Computed values

ordered CdSn$_{0.5}$Si$_{0.5}$AsSb (P1) / HSE / calculated band gap 0.57 eV
HgScAu (P$\bar{6}$2m) / r2SCAN-L (remark: doubtful: it includes the strain energy of another functional's geometry) / formation energy -0.44 eV per atom
Bi$_2$Sn$_3$P$_6$ (R3m) / r²SCAN / formation energy 0.11 eV per atom
C$_6$Cl$_4$S$_4$ (P2$_1$/c), +1.2% axial strain in the [001] direction / HSE06+D3(BJ) / volume 20.0 Å^3/atom
NbCo4Al (F-43m) / GGA-PBEsol / volume 11.8 Å^3/atom
CaF2-type platinum dialuminide, +2% axial strain in the [111] direction / BEEF-vdW / calculated band gap 0.00 eV [experiment: unstrained PtAl2 (Fm-3m): band gap = 0 eV (a metal, no gap)]
CoPt$_5$ (Cmmm) / PBEsol+SOC / mean density of states in a window of roughly ±0.2 eV centred on E$_F$ 1.303 states/eV per atom / largest local magnetic moment (spin contribution) 1.975 μ_B / largest magnitude of the atomic orbital moment μ$_L$ 0.072 μ_B
ordered Ga$_{0.5}$Al$_{0.5}$As (P$\bar{4}$m2), [100]–[001] shear strain: +5.4% / r²SCAN / static ε$_r$ 11.8
CsGeF3 (R3c) / HSE06@PBE / calculated min. direct gap 5.436 eV
WCu$_4$ (I4/m) / GGA-PBEsol / bulk modulus B 201 GPa
C$_3$H$_6$NSb (C2/c), under 2 GPa pressure / HSE06+D3(BJ) / volume 10.2 Å^3/atom [experiment: C3H6NSb (C2/c) at ambient pressure: volume = 12.48 Å³/atom (173 K, diffraction)]
Cs$_2$InBiBr$_6$ (Fm$\bar{3}$m), (001)-plane biaxial strain: +2% / PET-OMat-S (machine-learned potential) / energy difference ΔE with respect to the unstrained lattice 3.334 meV per atom / average in-plane stress (σ$_{xx}$ + σ$_{yy}$)/2 (tensile > 0) 0.581 GPa
Cd$_3$Hg$_2$ZnTe$_6$ (P3m1), +2.4% (0001) biaxial strain, out-of-plane dimension fixed / TASK / calculated band gap 0.76 eV
Ru$_3$Ga$_2$B$_2$ (Cmmm) / GGA-PBEsol / volume 11.2 Å^3/atom
COSe (R3m), +4.5% (10$\bar{1}$0) biaxial strain, out-of-plane dimension fixed / HSE06+D3 / average nearest-neighbor distance ⟨d$_{NN}$⟩ 1.340 Å / shortest C nearest-neighbour distance 1.158 Å / longest C bond length in the first coordination shell 1.158 Å
Ga$_5$AlP$_2$Sb$_4$ (C2), (001)-plane biaxial strain: -2.4% / mBJ / calculated min. direct gap 1.240 eV
monoclinic La2OIBr (No. 12) / rev-vdW-DF2 / volume 31.9 Å^3/atom
Co5Si3 (Cmmm) / DFT-LDA / magnetic moment 0.00 Bohr magnetons per atom
CuAu$_2$Sb (Pmmm) / SevenNet-l3i5 (machine-learned potential) / volume 21.3 Å^3/atom
HgPbSTe (R3m) / r²SCAN / calculated band gap 0.25 eV
TiBr2I2 (Cmmm) / rev-vdW-DF2 / volume 31.9 Å^3/atom
Ni2AuIn4 (R-3m) / HSE / mean density of states in a window of roughly ±0.2 eV centred on E$_F$ 0.326 states/eV per atom
V$_3$CrAl$_2$C$_2$ (P3m1) / GGA-PBEsol / formation energy -0.47 eV per atom
Zr$_4$FeNiBi$_2$ (Pm) / MACE-MPA-0 (machine-learned potential) / formation energy -0.28 eV per atom
CH$_6$F$_6$N$_3$As (R$\bar{3}$m), under 6 GPa pressure / HSE06+D3(BJ) / frequency of the lowest Γ-point optical mode (negative values denote imaginary frequencies) 88.50 cm^-1
ordered Zn$_{0.4}$Cd$_{0.6}$S$_{0.6}$Te$_{0.4}$ (R3m) / r²SCAN / arithmetic mean of the Voigt and Reuss shear moduli 19.37 GPa / VRH-averaged elastic modulus E 51.91 GPa / elastic constant C$_{11}$ 82.96 GPa / elastic constant C$_{12}$ 38.83 GPa / elastic constant C$_{13}$ 36.18 GPa
Cd$_3$BeS$_2$Te$_2$ (Pm), (001)-plane biaxial strain: +1.5% / HSE / electron effective mass 0.17 m0
TaNiSi$_2$ (Cmcm) / MS-B86bl (remark: doubtful: it relaxed to a cell whose proportions differ from the given one's by over 8%) / volume 13.5 Å^3/atom
InMoIr$_2$ (P4/mmm) / r²SCAN / calculated band gap 0.00 eV
PbGe$_3$ (P3m1) / PET-OMAD-S (machine-learned potential) (remark: without LO-TO splitting) / highest phonon wavenumber at q = 0 (without LO–TO splitting) 278 cm^-1
Ca$_2$VO$_4$ (I4/mmm) / GGA-PBEsol / volume 11.7 Å^3/atom
Zr3TaSe8 (C2/m) / HSE (remark: doubtful: it includes the strain energy of another functional's geometry) / energy relative to the ordered R$\bar{3}$m structure 0.204 meV per atom